DFT results

InAlPAs (R3m) was studied in HSEsol, where its theoretical width of the largest electronic gap close to E_F equals 1.417 eV and its theoretical energy of the lowest unoccupied state relative to the highest occupied state equals 1.417 eV.

Within HSE06, a neutral hydrogen interstitial (H_i) in PtSSe (P3m1) (periodic cell with 24 atoms) is found to have a theoretical width of the largest electronic gap close to E_F of 0.233 eV and a theoretical energy of the lowest unoccupied state relative to the highest occupied state of 0.000 eV.

A molybdenum substitutional on vanadium (Mo_V) in BVS4 (I-4) (substituted fraction x = 1/5) was studied in PBE (remark: doubtful: the moment doesn't fit the electron count, so bands are partly filled on this k-mesh), where its theoretical width of the largest electronic gap close to E_F equals 0.450 eV and its theoretical energy of the lowest unoccupied state relative to the highest occupied state equals 0.000 eV.

Within PBEsol, a boron substitutional on silicon (B_Si) (site 1 of 2) in GeSi3O8 (Cmmm) (substituted fraction x = 1/6) is found to have a theoretical width of the largest electronic gap close to E_F of 3.756 eV and a theoretical energy of the lowest unoccupied state relative to the highest occupied state of 0.000 eV.

Within PBE, a neutral vacant oxygen site (Va_O) (2-fold site) in CdHfO3 (R32) (periodic cell with 30 atoms) is found to have a theoretical width of the largest electronic gap close to E_F of 1.011 eV and a theoretical energy of the lowest unoccupied state relative to the highest occupied state of 1.011 eV.

A neutral vacant oxygen site (Va_O) (next to 2 Si) in SnGeSi2O8 (Immm) (periodic cell with 36 atoms) was studied in r2SCAN, where its theoretical width of the largest electronic gap close to E_F equals 2.903 eV and its theoretical energy of the lowest unoccupied state relative to the highest occupied state equals 2.903 eV.

Within SCAN, a germanium substitutional on nitrogen (Ge_N) in a sheet of BN (substituted fraction x = 1/16) is found to have a theoretical width of the largest electronic gap close to E_F of 2.655 eV and a theoretical energy of the lowest unoccupied state relative to the highest occupied state of 0.965 eV.

Experimentally, Al2SiO5 (Pnma) has a band gap of 9.1 eV (single crystal, XPS valence edge plus core-level electron energy loss onset). sillimanite (Al2SiO5) was studied in mBJ, where its theoretical width of the largest electronic gap close to E_F equals 7.271 eV and its theoretical energy of the lowest unoccupied state relative to the highest occupied state equals 7.271 eV.